Computed values

Task: estimate the mBEEF result for InRhF6 (space group R-3, rhombohedral).
Answer: ΔHf -2.28 eV/atom

Task: estimate the EAM (force field) result for AlW5 (space group C2/m, monoclinic).
Answer: GH 116.1 GPa, modulus of elasticity (Hill average) 298.3 GPa, Poisson's ratio (Voigt–Reuss–Hill average) 0.285, aggregate compressional wave velocity VP 4.893 km s⁻¹, speed of sound (shear waves, polycrystal) 2.683 km s⁻¹ and θD^el 351.7 K

Q: What does rMS-RPBEl give for FeWO4Cl (space group Pmmn) (spins parallel)?
A: The magnetization M is 0.71 μB per atom.

Task: estimate the DFT-PBEsol result for Sr3Mg3SeTeS4 (space group C2, monoclinic).
Answer: ΔHf -1.63 eV/atom

Task: estimate the DFT (LDA) result for CuSnZn2O4 (space group Imm2, orthorhombic) (8 GPa).
Answer: V/N 11.0 Å³/atom

Q: What does DFT (LDA) give for Cu5Co7 (space group P3m1, trigonal)?
A: The average DOS within approximately ±0.4 eV of the Fermi level is 0.960 states/eV per atom, the spin polarization near EF is -45.54 % and the largest local spin magnetic moment μ_spin is 1.540 μB.

Task: estimate the HSEsol result for Fe5Ga (space group C2/m, monoclinic) (ferromagnetic).
Answer: magnetization M 2.28 μB per atom

Task: estimate the DFT-PBEsol result for Fe6RuGe (space group P4/mmm, tetragonal).
Answer: magnetization M 1.63 μB per atom

Q: What does DFT-PBEsol give for NiGaSe2 (space group P-4m2) (at 1.5 GPa)?
A: The V/N is 20.2 Å³/atom.

Task: estimate the optPBE-vdW result for GeP2O6F2 (space group P-3, trigonal) (using the SnP2O6F2 cell parameters) (remark: doubtful).
Answer: hole effective mass (harmonic mean over directions) 3.194 m_e

Q: What does MACE-MPA-0 (machine-learned potential) give for TiTaPt2AlCu3 (space group Pmm2, orthorhombic) (biaxially strained by -3% in the (001) plane, cell otherwise fixed)?
A: The strain energy is 34.62 meV atom⁻¹ and the ⟨σ∥⟩ (tension positive) is -13.80 GPa.

Task: estimate the SevenNet-l3i5 (machine-learned potential) result for NaGaAsH (space group P63mc, hexagonal).
Answer: bulk modulus 33 GPa

Task: estimate the PBEsol+D3 result for CaZn5O6 (space group P3m1, trigonal).
Answer: theoretical smallest direct gap 0.775 eV

Q: What does rev-vdW-DF2 give for SiCl3 (space group R-3, rhombohedral) (1 GPa)?
A: The median of the optical transition energies is 9.133 eV.

Q: What does DFT-r2SCAN give for Ba2Ag2Pd2Sb3 (space group I-4m2, tetragonal)?
A: The density ρ is 7.193 g/cc, the avg. NN distance rNN is 2.920 Å, the length of lattice vector a is 4.703 Å, the c lattice constant is 22.30 Å and the avg. NN distance at the Ag site (3 neighbors) is 2.720 Å.

Q: What does DFT-HSE06 give for SrCuSb (space group P63/mmc, hexagonal)?
A: The theoretical band gap is 0.49 eV.

Experiment gives TiAg (P4/nmm) a formation enthalpy of -3.199 kJ/mol (powder, direct synthesis calorimetry).
Task: estimate the OFR2 result for B11 TiAg (space group P4/nmm).
Answer: ΔHf -0.07 eV/atom

Task: estimate the WC result for V2InO6 (space group C2/m, monoclinic).
Answer: magnetization M 0.11 μB per atom

Q: What does DFT-HSE06 give for Fe4CoPd2Ni (space group I4/mmm, tetragonal) (biaxial ε∥ = +2.4%, (001) plane)?
A: The theoretical band gap is 0.00 eV.

Task: estimate the DFT (LDA) result for MgBe2Zn2S5 (space group R3m, rhombohedral) (remark: doubtful: it includes the strain energy of another functional's geometry).
Answer: ΔHf -1.06 eV/atom

Q: What does DFT-PBEsol give for CaCoS2O8 (space group C2/m) (-1% uniaxial strain along [100])?
A: The largest local spin magnetic moment μ_spin is 2.607 μB, the strain energy is 0.428 meV atom⁻¹ and the σ (uniaxial, tension positive) is -0.703 GPa.

Q: What does DFT-PBEsol give for BaSr3Zr4O12 (space group P-42m, tetragonal) (biaxial ε∥ = +1%, (001) plane) (remark: doubtful)?
A: The hole effective mass (harmonic mean over directions) is 3.007 m_e.

Task: estimate the DFT (LDA) result for C8O4Te2 (space group Pca21, orthorhombic).
Answer: hole effective mass (harmonic mean over directions) 1.946 m_e

Task: estimate the DFT-PBEsol result for Sc3Te4 (space group C2/m).
Answer: ΔHf -1.25 eV/atom

Q: What does HSE12s give for KTlO (space group C2/m, monoclinic) (under uniaxial strain of +0.8% in the [100] direction)?
A: The theoretical smallest direct gap is 2.572 eV.

Q: What does r²SCAN+rVV10 give for ZnSb4Te7 (space group P-3m1, trigonal)?
A: The density ρ is 6.406 g/cc, the avg. NN distance rNN is 2.982 Å, the length of lattice vector a is 4.263 Å, the c lattice constant is 23.81 Å and the avg. NN distance at the Zn site (6 neighbors) is 2.892 Å.

Q: What does DFT-PBEsol give for BaAgCl6 (space group R-3m, rhombohedral)?
A: The ΔHf is -1.07 eV/atom.

Task: estimate the DFT-r2SCAN result for Hf2Ni3CuAl2 (space group P3m1) (at 9 GPa).
Answer: length of lattice vector a 4.016 Å, c lattice constant 7.817 Å, density ρ 9.894 g/cc, avg. NN distance rNN 2.451 Å, minimum first-shell coordination distance d_min of Al 2.378 Å and distance from Al to its farthest first-shell neighbor 2.444 Å

Q: What does TASK give for CaB2S4 (space group I4/m, tetragonal) (remark: doubtful)?
A: The hole effective mass (harmonic mean over directions) is 1.053 m_e.

Task: estimate the DFT-PBEsol result for Rb2MnBr4 (space group Fmmm) (+1% uniaxial strain along [001]) (remark: doubtful).
Answer: electron effective mass m* 4.69 m_e

Q: What does MACE-MPA-0+D3(BJ) (machine-learned potential) give for GaAs5Se6Te3 (space group P3m1, trigonal) (biaxial ε∥ = +3%, (0001) plane)?
A: The V/N is 24.3 Å³/atom.

In experiments on La3NbO7 (Pnma), the volume is 14.94 Å³/atom (diffraction).
Q: What does MACE-MPA-0+D3(BJ) (machine-learned potential) give for La3NbO7 (space group Pnma)?
A: The V/N is 15.1 Å³/atom.